DFT results

crystal & space group & system & theory & volume [Å³/atom] & experimental value \\
\hline
MoFeSi & Pnma & - & DFT-r2SCAN & 13.1 & - \\
RuCr$_{2}$S$_{5}$ & Pmn2$_{1}$ & - & r2SCAN+rVV10 & 16.1 & - \\
Co13Pt3 & Pmm2 & - & DFT-r2SCAN & 11.7 & - \\
scandium sesquioxide (Sc$_{2}$O$_{3}$) & R$\bar{3}$c & - & DFT-r2SCAN & 11.7 & Sc2O3 (Ia-3): volume 11.89 Å³/atom (296 K, diffraction) \\
fluorite-type PtGa2 & Fm-3m & - & DFT-r2SCAN & 17.4 & volume 17.21 Å³/atom (diffraction) \\
Mg$_{6}$As & C2/m & - & DFT-r2SCAN & 22.1 & - \\
Ga$_{2}$CdO$_{2}$ & C2/m & - & DFT-r2SCAN & 15.7 & - \\
SnIrCo$_{2}$ & P$\bar{3}$ & - & DFT-r2SCAN & 15.3 & - \\
Ti$_{8}$GaN$_{4}$ & I4/m & - & DFT-r2SCAN & 12.5 & - \\
LaVMn2 & P4/nmm & - & DFT-r2SCAN & 19.8 & - \\
Pb$_{2}$Mg$_{3}$Na$_{2}$ & Pmma & - & DFT-r2SCAN & 28.5 & - \\
Nb4V2Si5 & Ibam & - & DFT-r2SCAN & 14.6 & - \\
NiPd3Cu2 & P-3m1 & - & DFT-r2SCAN & 13.2 & - \\
AuCoCuSe$_{3}$ & P2$_{1}$/c & no spin & r2SCAN+rVV10 & 17.4 & - \\
Mn$_{3}$Ni$_{2}$O$_{8}$ & C2/m & - & DFT-r2SCAN & 9.8 & - \\
Ru$_{4}$VSi$_{3}$ & Im$\bar{3}$m & - & DFT-r2SCAN & 12.5 & - \\